Task: estimate the DFT (PBEsol) result for KNiPS4 in P4_2/mnm (+3% biaxial strain in the (001) plane, other dimensions held).
Answer: calculated band-gap energy 0.9 eV

Q: What does SevenNet-0 (machine-learned potential) give for Al8Cu3Pt in C2?
A: The V/N is 15 A^3/atom.

Q: What does r²SCAN+rVV10 give for NaLi2Sc3N3Cl3 in Cm?
A: The calculated band-gap energy is 3.9 eV.

Task: estimate the r2SCAN meta-GGA result for FeKLaO6Ta in F-43m.
Answer: magnetization M 0.5 μB per atom

Task: estimate the DFT (PBEsol) result for NiSiTi in F-43m.
Answer: V/N 14 A^3/atom
Experimentally, NiSiTi (Pnma) has a volume of 13.19 Å³/atom (diffraction).

Q: What does MACE-MPA-0 (machine-learned potential) give for OSeZr in F-43m?
A: The V/N is 18 A^3/atom.

Q: What does RPBE give for a sheet of Cd3ZnF8?
A: The m_e* is 0.57 m₀.

Q: What does GFN1-xTB (tight binding) give for ordered GaP0.5As0.5 in P3m1?
A: The V/N is 23 A^3/atom.

Task: estimate the GFN1-xTB (tight binding) result for TiW6 in Fmmm (remark: without LO-TO splitting).
Answer: highest Γ-point phonon frequency 359 1/cm

Task: estimate the HSE06@PBE result for AsB3GaN3 in Cm (at 4 GPa) (remark: doubtful: the step to a band edge, which was taken from another method's bands, may not hold here).
Answer: calculated band-gap energy 1.2 eV

Q: What does BLYP give for GaNNiV2 in P4/mmm (on the lattice of Mn2NiGaN)?
A: The magnetization M is 0.0 μB per atom.

Q: What does PBE+D3(BJ) give for BrINi in R3m (-1.5% biaxial strain in the (0001) plane)?
A: The strain perpendicular to the (0001) plane is 0.979 %.

Q: What does PBE+U give for PbNi2TlF9 in C2/c?
A: The magnetization M is 0.0 μB per atom.

Task: estimate the revTPSS result for FeMnSc2Si2 in P-4m2.
Answer: magnetization M 0.5 μB per atom

Q: What does DFT (PBE) give for ordered Zr0.25Ti0.75Si0.75Ge0.25 in Pm (+1.6% biaxial strain in the (001) plane, other dimensions held)?
A: The density of states within about 0.2 eV of the Fermi energy is 0.319 states/eV per atom, the strain energy is 8.404 meV per atom and the average in-plane stress (σ_xx + σ_yy)/2 (tensile > 0) is 4.984 GPa.

Task: estimate the CHGNet 0.3.0+D3(BJ) (machine-learned potential) result for CLi in Immm (+2.4% biaxial strain in the (001) plane).
Answer: strain energy 4.071 meV per atom and average in-plane stress (σ_xx + σ_yy)/2 (tensile > 0) 2.206 GPa

Q: What does SevenNet-0 (machine-learned potential) give for B3MoTi in Cmcm?
A: The V/N is 9 A^3/atom.

Q: What does DFT (PBE) give for InSnSr in Pnma?
A: The density of states within about 0.4 eV of the Fermi energy is 0.386 states/eV per atom.

Q: What does GW (G0W0@PBE) give for rock-salt AgCl (+1.5% uniaxial strain along [110])?
A: The calculated direct gap E_g,dir is 4.410 eV.
Experimentally, unstrained AgCl (Fm-3m) has a smallest direct gap of 5.15 eV.

Q: What does r2SCAN meta-GGA give for PbSSnTe in Pmm2 (-1% biaxial strain in the (001) plane)?
A: The strain energy is 1.700 meV per atom and the average in-plane stress (σ_xx + σ_yy)/2 (tensile > 0) is -0.870 GPa.

Task: estimate the DFT (PBE) result for BiMg2 in I4/mmm.
Answer: ρ 5.495 g/cm^3, mean nearest-neighbor separation 3.252 Å, cell parameter a 3.403 Å, cell length c 13.44 Å and min. NN distance for Bi 3.324 Å

Q: What does DFT-LDA give for CoSn2 in I4/mcm (+1.5% biaxial strain in the (001) plane)?
A: The density of states within about 0.2 eV of the Fermi energy is 0.499 states/eV per atom.

Q: What does BLYP give for IrO8Ru3 in C2/m?
A: The calculated band-gap energy is 0.0 eV.

Q: What does SevenNet-l3i5 (machine-learned potential) give for Li2NbO7SrTa in Cmmm?
A: The Voigt–Reuss–Hill shear modulus is 70.80 GPa, the aggregate Young's modulus Y (VRH) is 174.6 GPa, the max. Γ phonon freq. (computed cell) is 866.6 1/cm and the energy difference ΔE with respect to the I4mm ordered configuration is 0.599 meV per atom.

Task: estimate the r2SCAN meta-GGA result for AlMg in Fd-3m.
Answer: V/N 19 A^3/atom

Task: estimate the WC result for half-Heusler FeSbTa in F-43m.
Answer: formation energy -0.3 eV atom⁻¹

Q: What does r²SCAN+rVV10 give for In3GaP4 in P-43m?
A: The calculated band-gap energy is 1.0 eV.
Experiment gives In0.75Ga0.25P (P63mc) a band gap of 1.6 eV (nanostructure, 10 K, photoluminescence assigned to band-to-band emission).

Q: What does vdW-DF-cx give for NbNiS4 in P-6m2 (+1.2% biaxial strain in the (0001) plane)?
A: The density of states within about 0.2 eV of the Fermi energy is 0.535 states/eV per atom, the strain energy is 2.497 meV per atom and the average in-plane stress (σ_xx + σ_yy)/2 (tensile > 0) is 2.086 GPa.

Q: What does DFT (PBE) give for D022 Al3Ta in I4/mmm (-2% uniaxial strain along [001])?
A: The mean lateral strain ε_lat is 0.354 %.

Task: estimate the DFT-LDA result for Hf2NbO8Zr in Pmm2 (+2.4% biaxial strain in the (010) plane, other dimensions held).
Answer: strain energy 16.31 meV per atom and average in-plane stress (σ_xx + σ_yy)/2 (tensile > 0) 10.02 GPa

Task: estimate the DFT (PBEsol) result for GeO6Si2 in C222 (-0.75% biaxial strain in the (001) plane) (remark: doubtful).
Answer: shortest Ge–neighbor distance in the first coordination shell 1.729 Å and d_max from Ge to its first coordination shell 1.729 Å

Q: What does DFT (PBE) give for CaF4Mn in I4/mcm?
A: The m_e* is 0.97 m₀.